* Cs2F2H2Mg [I4/mmm], [001] axis strained uniaxially by +1.5%: LDA strain energy E_s 0.510 meV/atom, uniaxial normal stress (compression negative) 0.578 GPa
* Cs2S4Si [C2/m]: r2SCAN0 calculated minimum direct band gap 4.762 eV
* AgCoY2 [P4/mmm], keeping the Ca2CoAg lattice: PBEsol nearest-neighbor distance averaged over all atoms 2.977 Å, mean distance between the yttrium site and the 13 closest atoms 3.174 Å
* BaO6SrTa2 [P4/mmm], [100] axis strained uniaxially by +1.6%: rSCAN (remark: doubtful: the k-mesh, or the interpolation on it, may be too coarse) electronic density of states at the Fermi level N(E_F) 0.236 states/eV per atom
* Co2B [I4/mcm], +3% biaxial strain in the (001) plane: LDA electronic DOS in a window of about ±0.2 eV centered on the Fermi energy 1.247 states/eV per atom, spin polarisation in the vicinity of the Fermi level -44.64 %, largest on-site spin moment 0.706 μB, strain energy E_s 23.21 meV/atom, average in-plane stress (tensile positive) 14.15 GPa; vs observed: unstrained Co2B (I4/mcm): ordered moment 0.764 μB (for Co, saturation magnetization)
* RuSi2 [Fm-3m]: PET-OMat-S (machine-learned potential) formation energy from the elements -0.29 eV atom⁻¹; vs observed: RuSi2 (phase not stated): formation enthalpy -16 kcal/mol (298 K)
* α-Ga4GeO8, biaxial ε_∥ = -2%, (010) plane: PBEsol lattice parameter a 12.00 Å, b 3.056 Å, c-axis length 9.221 Å, ρ_calc 5.746 g/cm³, nearest-neighbor distance averaged over all atoms 1.843 Å, d_min(Ga–first shell) 1.820 Å; vs observed: Ga4GeO8 (C2/m): a = 12.169, b = 3.005, c = 9.414 Å (diffraction, on the paper's own axes)
* FeH6MgSr [F-43m]: MACE-MPA-0+D3(BJ) (machine-learned potential) volume 8.9 Å³/atom
* GeSi [P63/mmc]: optB88-vdW volume 19.3 Å³/atom
* Al3CuLi2O6 [C2/m]: SevenNet-l3i5 (machine-learned potential) (remark: without LO-TO splitting) ω_max(Γ) 716 cm^-1
* 2H-indium monoarsenide: PBE+D3 lowest Γ-point phonon frequency excluding acoustic modes (imaginary reported as negative) 36.66 cm^-1
* CdO2Pb [C2/m]: rev-vdW-DF2 volume 16.2 Å³/atom
* NaCl-type lanthanum monotelluride: PBE electronic DOS in a window of about ±0.2 eV centered on the Fermi energy 0.727 states/eV per atom, mean carrier speed at the Fermi energy 6.160 10⁵ m/s, Hill shear modulus 21.70 GPa, Young's modulus (Voigt–Reuss–Hill average) 57.57 GPa, elastic stiffness constant C11 140.1 GPa, elastic stiffness constant C12 12.95 GPa
* Ni2Ge [Pnma]: PBE electronic DOS in a window of about ±0.4 eV centered on the Fermi energy 0.467 states/eV per atom
* AsCa2Cl [P3m1], (0001) biaxial strain, ε_∥ = +3%, ε_⊥ = 0: LDA ε_∞ (isotropic average) 5.133
* LiZn [Pm-3m]: r2SCAN electronic DOS in a window of about ±0.2 eV centered on the Fermi energy 0.282 states/eV per atom, mean carrier speed at the Fermi energy 11.50 10⁵ m/s
* α-lithium aluminium oxide: PBEsol (remark: without LO-TO splitting) ω_max(Γ) 714 cm^-1
* MoNbPt4W6 [Pm], biaxial ε_∥ = +1%, (010) plane: PBEsol calculated bandgap energy 0.00 eV
* cubic strontium titanium trioxide [Pm-3m], biaxial ε_∥ = -1%, (111) plane: PBE volume 12.1 Å³/atom; vs observed: unstrained SrTiO3 (Pm-3m): volume 11.91 Å³/atom (diffraction)
* SnSi4Ge5 [R3m]: PET-OMat-S (machine-learned potential) volume 23.4 Å³/atom
* NbTa [Cmmm]: PBEsol lowest Γ-point phonon frequency excluding acoustic modes (imaginary reported as negative) 116.8 cm^-1
* CuAu-I AlAs2Ga, biaxial ε_∥ = -1.5%, (110) plane: PBE (remark: without LO-TO splitting) ω_max(Γ) 363 cm^-1
* GaIn3SSe3, atomically thin sheet, +0.75% equibiaxial in-plane strain: r2SCAN CBM effective mass 0.20 m_e
* Fe2Ni9Pt [Cmmm], [100] axis strained uniaxially by +1.6%: EAM (force field) strain energy E_s 1.643 meV/atom, uniaxial normal stress (compression negative) 2.848 GPa
* MgSe2Zn [R3m]: PBE formation energy from the elements -0.97 eV atom⁻¹
* GaIn3S2Se2 [P3m1]: PET-OMat-S+D3(BJ) (machine-learned potential) compression modulus 29 GPa
* ReS4Sn, atomically thin sheet: BLYP work function Φ 5.36 eV
* Pd3Pt5Si8 [Pm], pressure: 4.5 GPa: LAK electronic DOS in a window of about ±0.4 eV centered on the Fermi energy 0.227 states/eV per atom
* K3NaTe2O6 [P-3], -1.2% biaxial strain in the (0001) plane: HSE06 calculated bandgap energy 4.78 eV
* Al2AsGa2N3 [Pm]: PET-OMat-S (machine-learned potential) volume 13.7 Å³/atom
* CNa6Se [R-3m]: rSCAN (remark: doubtful: it includes the strain energy of another functional's geometry) formation energy from the elements 0.08 eV atom⁻¹
* calcium difluoride [P42/mnm], biaxial ε_∥ = +3.6%, (001) plane: PBE calculated bandgap energy 6.67 eV; vs observed: unstrained CaF2 (Fm-3m): optical gap 11.11 eV (single crystal, synchrotron normal-incidence reflectance)